[DFT (PBEsol)] Mg2Zn2SiGeO8 in Imm2, #44: length of lattice vector a = 5.773 Å, b-axis lattice constant = 5.847 Å, lattice parameter c = 8.209 Å, theoretical density = 4.891 g/cm3, average distance from each atom to its closest neighbor = 1.821 Å
[DFT (PBE)] Sn3SiC4 in P-43m, #215, -1.2% (001) biaxial strain: calculated electronic band gap = 1.6 eV
[DFT (PBE)] Sc3Co2PtSn3 in P-62m, #189: volume per atom = 19 Å³ per atom
[DFT (PBE)] AlB2-type titanium diboride (remark: doubtful): polarization-averaged intraband plasma energy = 3.550 eV, intraband plasma frequency ωp (E ∥ ab) = 3.639 eV
[SevenNet-0 (machine-learned potential)] zircon-type gadolinium vanadate, -1% (001) biaxial strain: strain-induced change in total energy = 1.867 meV atom⁻¹, average in-plane stress (tensile positive) = -2.154 GPa
[r2SCAN meta-GGA] In6N5P in P3m1, #156, -1.6% (0001) biaxial strain: out-of-plane strain ε⊥ for the (0001) orientation = 1.181 %
[PET-MAD-S 1.6 (machine-learned potential)] Pt2Si3 in P63/mmc, #194, (0001)-plane biaxial strain: +2.4%, cell clamped out of plane (remark: without LO-TO splitting): highest Γ-point phonon frequency = 320 cm⁻¹
[PET-OMAD-S (machine-learned potential)] Pb2Si3C5 in R3m, #160: formation enthalpy = 0.7 eV per atom
[DFT (PBE)] Au2HgIn in P-6m2, #187, P = 0.5 GPa: density of states within about 0.4 eV of the Fermi energy = 0.375 states/eV per atom
[GFN1-xTB (tight binding)] WMoSe4 in P-6m2, #187, +1% (0001) biaxial strain: harmonic average of the effective mass of holes over crystal directions = 0.631 m0, strain-induced change in total energy = 2.098 meV atom⁻¹, average in-plane stress (tensile positive) = 1.736 GPa
[DFT (PBEsol)] SrCaPb2O6 in P4/mmm, #123 (remark: doubtful: it includes the strain energy of another functional's geometry): formation enthalpy = -1.6 eV per atom
[DFT-LDA] RbF in Fm-3m, -1% uniaxial strain along [110]: volume per atom = 20 Å³ per atom; vs measured: unstrained RbF (Fm-3m): volume 22.43 Å³/atom (diffraction)
[r2SCAN meta-GGA] La2ScAlO6 in C2/m: electron effective mass = 0.90 m0
[r2SCAN meta-GGA] TaWGe2Si2 in C2: volume per atom = 15 Å³ per atom
[PBE+D3(BJ)] Sn2SSe3 in P3m1, #156: theoretical density = 5.679 g/cm3, average distance from each atom to its closest neighbor = 2.683 Å, length of lattice vector a = 3.792 Å, lattice parameter c = 11.89 Å, average nearest-neighbor distance at the 6-coordinate Sn site = 2.690 Å
[DFT (PBEsol)] Cu2CoPtAl4 in Cmmm, #65, (100)-plane biaxial strain: +2%, cell clamped out of plane: calculated electronic band gap = 0.0 eV